First-principles data

At the r²SCAN level, Ba2Al2Se5 in Pbca, #61 shows a calculated minimum vertical gap between the valence and conduction bands of 2.98 eV. According to HSE, Ba4TiIr2O12 in R-3m has a calculated minimum vertical gap between the valence and conduction bands of 2.31 eV. At the r2SCANh level, Cs3Bi2Cu3S6 in P21/c shows a calculated minimum vertical gap between the valence and conduction bands of 1.31 eV, a theoretical density of 5.21 g/cm³ and an E_hull (compound itself excluded from the hull) of 39 meV atom⁻¹. According to HSE, MgWN2 in R3m, #160 has a calculated minimum vertical gap between the valence and conduction bands of 2.38 eV. At the HSE level, CdZnSe2 in P-4m2 shows a calculated minimum vertical gap between the valence and conduction bands of 1.79 eV. When CdZnSe2 (alloy, F-43m) is measured, the band gap is 2.1 eV (experimental value quoted from Adachi's 2009 compilation). At the HSE level, Cs4SiTe4 in P-43n, #218 shows a calculated minimum vertical gap between the valence and conduction bands of 2.73 eV. According to r²SCAN, MgTaO3 in Pnma, #62 has a calculated minimum vertical gap between the valence and conduction bands of 1.19 eV. At the r2SCAN+rVV10 level, AuGeAs in R3m (no spin) shows a calculated minimum vertical gap between the valence and conduction bands of 1.59 eV. At the HSE level, Zr2GeN4 in Pnma, #62 shows a calculated minimum vertical gap between the valence and conduction bands of 2.84 eV and a theoretical density of 5.84 g/cm³. At the HSE06+D3 level, (SCl3)(ICl4) in P21/c, #14 shows a calculated minimum vertical gap between the valence and conduction bands of 3.04 eV, a theoretical density of 2.72 g/cm³ and an E_hull (compound itself excluded from the hull) of -25 meV atom⁻¹. According to HSE, AlSi3C3N in R3m, #160 has a calculated minimum vertical gap between the valence and conduction bands of 4.14 eV. At the HSE level, YScAl2O6 in Pmc21 shows a calculated minimum vertical gap between the valence and conduction bands of 6.52 eV. According to r²SCAN, Y2MoN3 in P-1, #2 has a calculated minimum vertical gap between the valence and conduction bands of 0.52 eV. At the HSE level, CrSBr in Pmmn shows a calculated minimum vertical gap between the valence and conduction bands of 1.78 eV. Measurements on CrSBr (Pmmn) find a band gap of 1.54 eV (FeOCl-type layered, scanning tunnelling spectroscopy). According to r2SCAN+U, CuRu2O6 in Immm, #71 has a calculated minimum vertical gap between the valence and conduction bands of 0.12 eV. According to HSEsol, Ga3RhO6 in R3, #146 has a calculated minimum vertical gap between the valence and conduction bands of 4.10 eV, a bandgap calculated with spin–orbit coupling (SOC) of 3.82 eV, a theoretical density of 7.04 g/cm³ and an E_hull (compound itself excluded from the hull) of 31 meV atom⁻¹. At the HSE level, PbMoO4 in P2/c, #13 shows a calculated minimum vertical gap between the valence and conduction bands of 2.88 eV. According to HSE, HfSnSe3 in R-3, #148 has a calculated minimum vertical gap between the valence and conduction bands of 1.62 eV and a bandgap calculated with spin–orbit coupling (SOC) of 0.96 eV. At the HSE level, BeCN2 in Cc, #9 shows a calculated minimum vertical gap between the valence and conduction bands of 3.19 eV. At the HSE level, ZnNiFeGaO5 in P3m1, #156 shows a calculated minimum vertical gap between the valence and conduction bands of 2.76 eV, a theoretical density of 5.75 g/cm³ and an E_hull (compound itself excluded from the hull) of 154 meV atom⁻¹. According to HSE, BaLaCu2O4 in Pmma, #51 has a calculated minimum vertical gap between the valence and conduction bands of 1.89 eV, a theoretical density of 6.40 g/cm³ and an E_hull (compound itself excluded from the hull) of 152 meV atom⁻¹. According to HSE, Hg3(BH4)2Te2 in I213 has a calculated minimum vertical gap between the valence and conduction bands of 3.27 eV. According to HSE, B3Se in P-3m1, #164 has a calculated minimum vertical gap between the valence and conduction bands of 4.23 eV and a bandgap calculated with spin–orbit coupling (SOC) of 3.77 eV. According to HSE, Ba2CrS4 in Pnma has a calculated minimum vertical gap between the valence and conduction bands of 1.87 eV, a theoretical density of 4.03 g/cm³ and an E_hull (compound itself excluded from the hull) of 114 meV atom⁻¹.